Calculated properties

With DFT-PBEsol, we obtain for rutile PtO2 a calculated density of 11.53 g cm⁻³, a mean nearest-neighbour (NN) spacing of 1.979 angstrom, a lattice constant a of 4.519 angstrom, a c-axis lattice parameter of 3.204 angstrom and an average distance from the Pt site to its 6 nearest neighbors of 2.001 angstrom. When it is measured, a = 4.485, c = 3.13 Å (powder). When PtO2 (phase not stated) is measured, the density is 10200 kg/m³ (298 K).
With DFT-PBEsol, we obtain for ScInAl2N4 (space group P4mm) a calculated density of 5.447 g cm⁻³, a mean nearest-neighbour (NN) spacing of 2.016 angstrom, a lattice constant a of 3.095 angstrom, a c-axis lattice parameter of 8.584 angstrom and an average distance from the In site to its 6 nearest neighbors of 2.234 angstrom.